At the r2SCAN level, a hafnium atom occupying a titanium lattice site (HfTi) (14-fold site) in rhombohedral ZnCo4Ti3 (space group R-3m, rhombohedral) (on 1 of 12 sublattice sites) shows an energy of substitution of 0.23 eV. According to LDA, AgCu5 (space group P4/mmm) has an electronic DOS in a window of about ±0.4 eV centered on the Fermi energy of 0.302 states/eV per atom. Measurements on MnGdO3 (Pnma) find a volume of 11.59 Å³/atom (diffraction). According to PET-OMat-S (machine-learned potential), orthorhombic MnGdO3 (remark: not the ground state) has an atomic volume of 12.0 Å³/atom. At the HSE06 level, monoclinic PbAl7Cu4Ca (space group C2, monoclinic) (near pair) shows an electronic DOS in a window of about ±0.4 eV centered on the Fermi energy of 0.223 states/eV per atom. According to vdW-DF3-opt2, a film with its surfaces parallel to the (100) planes of SrTeO4 (~8 Å thick, outermost O replaced by Se) has an electron affinity (EA) of 5.31 eV. At the EAM (force field) level, orthorhombic Al2CoPt6 (space group Fmmm, orthorhombic) shows an atomic volume of 14.6 Å³/atom. At the rev-vdW-DF2 level, Cd substituting for Al (10-fold site) in LaAl (space group Cmcm) (1 in 16) shows an electronic DOS in a window of about ±0.4 eV centered on the Fermi energy of 0.757 states/eV per atom. At the SG4 level, trigonal CoIrSrO6 (11-20) (space group P312, trigonal) (5.1 Å thick) shows an electron affinity (EA) of 5.55 eV. According to r2SCAN+D3(BJ)-ATM, a sheet of Ga4TeSeS2 (space group Pm) (1 layer) (remark: doubtful) has an electron affinity (EA) of 3.62 eV. According to HSE06, monoclinic Pb5S2SeTe2 (space group C2/m, monoclinic) has a length of lattice vector a of 14.61 Å, a lattice parameter b of 4.397 Å, a cell length c of 10.79 Å, a volumetric mass density of 7.897 g/cc, a ⟨dNN⟩ of 3.049 Å and an angle between the a and c axes of the conventional cell of 119.5 deg. According to r2SCAN, a neutral lead monovacancy (VPb) (site 3 of 3) in monoclinic HgPb5Te6 (space group C2/m, monoclinic) (36-atom supercell, referenced to the pure elements) (remark: doubtful: the cell's symmetry or starting geometry may have kept it from a lower structure) has a defect formation enthalpy ΔHf of 1.84 eV. At the r2SCAN+rVV10 level, a neutral oxygen monovacancy (VO) (site 2 of 7) in monoclinic InLiP2O7 (space group P21, monoclinic) (44-atom supercell, referenced to the pure elements) shows a defect formation enthalpy ΔHf of 4.60 eV. At the HSE06+D3(BJ) level, a sheet of HfSnSSe3 (space group Pm) (3 layers) shows a computed energy band gap of 0.41 eV. At the r2SCAN level, tetragonal Co4TaTi5 (110) (space group P4/mmm, tetragonal) (6.3 Å thick) (remark: doubtful) shows a ⟨dNN⟩ of 2.514 Å, a film thickness (nucleus to nucleus) of 4.360 Å and a minimum atomic pair distance r_min of 2.390 Å. In experiments on BaO (Fm-3m), the electron affinity is 1 eV (single crystal, approximate value, optical). According to r2SCAN, hexagonal BaO (10-10) (space group P63/mmc, hexagonal) (7.8 Å thick) has an electron affinity (EA) of 0.83 eV. According to PET-OMat-S (machine-learned potential), tetragonal RhIrW2 (space group P4/mmm, tetragonal) has a C44 of 198.2 GPa, a Voigt-Reuss-Hill Poisson ratio ν_VRH of 0.274, a polycrystalline longitudinal elastic wave velocity vl of 5.360 km s⁻¹, a vt (polycrystal) of 2.992 km s⁻¹ and a ΘD (elastic) of 401.5 K. At the PBEsol level, tetragonal CoLaSb2 (100) (space group P4/nmm, tetragonal) (6.5 Å thick) shows a work function φ of 3.61 eV. According to LDA, tetragonal CuIrTi4 (space group P4/mmm, tetragonal) (remark: doubtful: it includes the strain energy of another functional's geometry) has a formation energy of -0.39 eV/atom. According to HSE06, triclinic Al3PAsSb (space group P1, triclinic) has a computed largest energy gap near the Fermi level of 1.306 eV and a computed energy gap between occupied and unoccupied states of 1.306 eV. According to r2SCAN, a neutral aluminum monovacancy (VAl) (site 5 of 5) in monoclinic Al5GaAs5Sb (space group Pm, monoclinic) (supercell of 48 atoms) has an average outward relaxation of the first-neighbor shell around the defect of -0.267 Å and a greatest distance moved by any host atom of 0.708 Å. At the SevenNet-l3i5 (machine-learned potential) level, MgHgZn2Se2S2 (space group Cm) shows a K0 of 53 GPa. At the r2SCAN level, a neutral phosphorus antisite on the selenium site (PSe) in orthorhombic La3PSe2 (space group Immm, orthorhombic) (supercell of 30 atoms) shows an average outward relaxation of the first-neighbor shell around the defect of -0.089 Å and a greatest distance moved by any host atom of 0.098 Å. At the r2SCAN level, a neutral palladium monovacancy (VPd) (next to 2 Ag and 6 Sn) in monoclinic Sn4AgAuPd2 (space group P2/m, monoclinic) (32-atom supercell, referenced to the pure elements) shows a defect formation enthalpy ΔHf of 1.49 eV. At the HSE06 level, rhombohedral AgPdPtB (11-20) (space group R3m, rhombohedral) (6.1 Å thick) (remark: doubtful: it includes the strain energy of another functional's geometry) shows a surface energy σ of 1.36 J/m^2.